Calculated properties

## ordered Ga₀.₅Al₀.₅P [P3m1], +2% biaxial strain in (0001), no Poisson relaxation
GFN1-xTB (tight binding) results
energy relative to the unstrained structure: 8.965 meV/atom
average in-plane normal stress (+ tensile, − compressive): 3.115 GPa

## Nb3CN2 [I4/mmm]
rev-vdW-DF2 results
ΔHf: -1.02 eV per atom

## GaAlN2 [P4/nmm], on the lattice of ScAlN2
GGA-PBEsol results
average electron effective mass: 0.29 m₀

## Ru₃Mo [Pm-3m]
r2SCAN meta-GGA results
remark: doubtful
average Fermi velocity: 5.232 10⁵ m/s

## zinc-blende GaP [F-43m], at 1.5 GPa
vdW-DF2 results
remark: doubtful
average electron effective mass: 0.31 m₀
lab value: GaP (zincblende, F-43m) at ambient pressure: electron mass = 0.35 m_e

## wurtzite boron nitride, +1.6% equibiaxial strain in (11-20)
GGA-PBE results
calculated minimum direct band gap: 8.057 eV
lab value: BN (hexagonal (h-BN), P63/mmc): smallest direct gap = 6.4 eV (film, 300 K, photocurrent spectroscopy)

## rhombohedral BTO, uniaxial strain ∥ [0001]: +1.5%
HSE06 hybrid DFT results
calculated bandgap: 3.85 eV
lab value: BaTiO3 (P4mm): band gap = 3.2 eV (undoped)

## cubic barium fluoride, uniaxial strain ∥ [001]: -2.4%
WC results
energy relative to the unstrained structure: 2.354 meV/atom
longitudinal stress in uniaxial tension (+) or compression (−): -1.580 GPa